First-principles data

Calculations on cubic Rb$_{2}$TlRhCl$_{6}$ (space group #225) with DFT-HSE06 yield a computed direct band gap of 2.44 eV, a computed band gap in the presence of spin-orbit coupling of 2.31 eV and a computed lowest direct bandgap including spin-orbit interaction of 2.31 eV.
With DFT-r2SCAN, we obtain for trigonal CaGaSiH (space group #156) an energy above hull (E$_{hull}$) of 16 meV per atom, a cohesive energy (E$_{coh}$) of 3.44 eV/atom and a crystal density of 3.39 g/cc.
With r2SCAN+rVV10, we obtain for ReI3 (space group P21/m) an energy above hull (E$_{hull}$) of 0.0 meV per atom, a cohesive energy (E$_{coh}$) of 3.16 eV/atom, a crystal density of 6.42 g/cc and a formation enthalpy with spin-orbit coupling of -0.048 eV/atom. Measurements on ReI3 (phase not stated) find a density of 6.37 g/cm³ and a formation enthalpy of -10 kJ/mol (single crystal, 298 K).
Calculations on ScMgAgGa (space group F-43m) with DFT-r2SCAN yield an average QTAIM atomic volume of Sc of 12.0 Å^3, an average QTAIM atomic volume of Mg of 6.2 Å^3, an average QTAIM atomic volume of Ag of 27.7 Å^3 and an average QTAIM atomic volume of Ga of 28.0 Å^3.
With r2SCAN+U shifted to the HSE06 gap, we obtain for rhombohedral SrBiFeTiO$_{6}$ (space group #146) a photon energy hν at the 1 per micron onset of direct absorption of 3.64 eV, a computed absorption threshold measured from the band-gap energy of 0.01 eV, a photon energy hν at the 10 per micron onset of direct absorption of 3.78 eV, a direct absorption coefficient at 589 nm of 0.00 per μm and an ideal solar cell efficiency for a 0.5 μm thick absorber with direct absorption only of 0.7 %.
With DFT-r2SCAN, we obtain for La2Zn (space group C2/m) an imaginary part of the interband dielectric function at 3 eV of 6.1 and an imaginary part of the interband dielectric function at 5 eV of 4.5.
Calculations on orthorhombic MnZr$_{2}$N$_{3}$ (space group #71) with DFT-r2SCAN yield a shortest Mn–N distance of 1.79 Å and a shortest Zr–N distance of 2.17 Å.
Calculations on orthorhombic Mn$_{6}$FeRu$_{5}$ (space group #71) with DFT-r2SCAN yield a magnetic moment per atom of 0.00 Bohr magnetons per atom.
Calculations on tetragonal Ca$_{2}$Pd$_{7}$InP$_{3}$ (space group #119) with DFT-r2SCAN yield an imaginary part of the interband dielectric function at 0.5 eV of 35, an imaginary part of the interband dielectric function at 0.75 eV of 38, an imaginary part of the interband dielectric function at 1 eV of 43, an imaginary part of the interband dielectric function at 1.25 eV of 28, an imaginary part of the interband dielectric function at 1.5 eV of 20 and an imaginary part of the interband dielectric function at 2 eV of 17.
Calculations on monoclinic InSe with r2SCAN+rVV10 yield a dE_g/dP of -276 meV/GPa, a computed hydrostatic deformation potential of the gap (dE_g/dlnV) of 5.59 eV, a computed a$_{V}$ (lowest direct gap) of 2.93 eV and an incompressibility K of 20.2 GPa. When it is measured, the bulk modulus is 44 GPa (equation-of-state fit).
Calculations on monoclinic K$_{3}$Pr$_{2}$PmSe$_{6}$ (space group #12) with r2SCAN+rVV10 yield an average electron effective mass of 0.53 m_0.
With r2SCAN+U+rVV10, we obtain for Cs2Tl2MnCl6 (space group C2/m) an EFG V$_{zz}$ (Cs) of 6.75 ×10²¹ V/m², an asymmetry parameter of the electric field gradient at Cs of 0.91, a modulus of the cesium nuclear quadrupole coupling e²Qq/h of 0.560 MHz, a maximum cesium nuclear quadrupole resonance (NQR) frequency of 0.109 MHz, an EFG V$_{zz}$ (Tl) of 9.97 ×10²¹ V/m² and an asymmetry parameter of the electric field gradient at Tl of 0.06.
With r2SCAN+rVV10, we obtain for triclinic C$_{12}$H$_{12}$BiBr$_{3}$N$_{2}$ (space group #2) an electron DOS effective mass of 2.1 m_0, a conduction band effective density of states N$_{c}$ at 300 K of 7.4e+19 per cm³, a gap to the next-higher conduction band of 0.06 eV, a hole effective mass of 5.9 m_0, a valence-band density-of-states effective mass of 5.0 m_0 and an effective density of states in the valence band at 300 K of 2.8e+20 per cm³.
With DFT-r2SCAN, we obtain for Hf4AuC2Sb (space group P-6m2) a C$_{abs}$/V of a small sphere in water (400–700 nm) of 19 μm²/μm³ and a C$_{abs}$/V of a small sphere in water (700–1350 nm) of 5.4 μm²/μm³.
Calculations on rhombohedral NaCaBr$_{3}$ (space group #148) with r2SCAN with spin–orbit coupling yield a SOC-induced valence-band spin splitting of 0.00 meV, a VB spin-splitting coefficient α of 0.00 eV Å, an energy separation of the spin-split conduction bands of 0.00 meV and a linear spin-splitting coefficient of the conduction band of 0.00 eV Å.
With r2SCAN+rVV10, we obtain for triclinic C$_{19}$H$_{14}$NOPS (space group #2) a modulus of the sulfur nuclear quadrupole coupling e²Qq/h of 26.7 MHz and a maximum sulfur nuclear quadrupole resonance (NQR) frequency of 14.2 MHz.